Computed values

We ran DFT (LDA) on BP (P63mc) (at 10 GPa) and found that its atomic volume is 10.8 Å³/atom. In the lab, BP (F-43m) at ambient pressure shows a volume of 11.77 Å³/atom (diffraction).
When ScIn3N4 (P3m1, trigonal) is calculated with DFT-PBEsol (remark: doubtful), the mean high-frequency relative permittivity is 9.348 and the n∞ (orientational average) is 3.057.
We ran DFT-PBE on HoCoCd2Ga3 (P-4m2) (+1.5% biaxial strain in the (001) plane) and found that its calculated band gap is 0.00 eV.
When GeSi7 (R3, rhombohedral) (+2.25% shear strain between [1-100] and [0001]) is calculated with PET-MAD-S 1.6 (machine-learned potential), the elastic strain energy is 1.827 meV/atom and the shear stress σs is 1.398 GPa.
We ran PET-OMat-S (machine-learned potential) on TiMoN (P3m1, trigonal) and found that its E_form is -0.90 eV/atom.
We ran PET-MAD-S 1.6+D3(BJ) (machine-learned potential) on Ge3Si3N8 (P-6) and found that its atomic volume is 11.2 Å³/atom.
We ran DFT (r2SCAN) on Ni2NF (R3m) (remark: doubtful: it includes the strain energy of another functional's geometry) and found that its E_form is -0.39 eV/atom.
We ran DFT (r2SCAN) on YNi2Si2 (I4/mmm, tetragonal) and found that its electronic density of states near the Fermi level (within about 0.2 eV) is 0.577 states/eV per atom.
When GaAlPSb (Pmm2) is calculated with HSE06@PBE (remark: doubtful: the step to a band edge, which was taken from another method's bands, may not hold here), the calculated lowest direct bandgap is 0.983 eV.
We ran DFT (r2SCAN) on Mn3Ga (P21/m) (remark: doubtful: the run may have ended in a false, metastable or unconverged electronic or spin state) and found that its electronic density of states near the Fermi level (within about 0.2 eV) is 0.718 states/eV per atom and its maximum spin magnetic moment on a single atom is 3.344 μ_B. In the lab, Mn3Ga (I4/mmm) shows an ordered moment of 2 μB (powder, for Mn, neutron diffraction).
When a two-dimensional crystal of BN (+1% biaxial strain in its plane) is calculated with DFT-PBE, the calculated band gap is 4.59 eV.
When Ca2TiVO6 (P4/mmm, tetragonal) (at 3 GPa) is calculated with hybrid DFT (HSE06), the calculated band gap is 0.00 eV.
When MgZn4CdSe6 (C2, monoclinic) is calculated with DFT-PBEsol, the electron effective mass is 0.10 mₑ.
We ran WC on HfPbSiGeO8 (Imm2, orthorhombic) and found that its direction-averaged hole mass mh (harmonic mean) is 1.641 mₑ.
When cubic PbHfO3 (Pm-3m, cubic) (at 3 GPa) is calculated with WC, the electron effective mass is 0.26 mₑ.
We ran DFT-PBEsol on orthorhombic AgAlO2 (+1.2% biaxial strain in the (010) plane) (remark: without LO-TO splitting) and found that its highest-frequency Γ mode without LO–TO splitting is 838 cm^-1. Experiment gives unstrained AgAlO2 (3-layer polytype, R-3m) a highest zone-centre phonon of 711 cm⁻¹ (powder, Raman).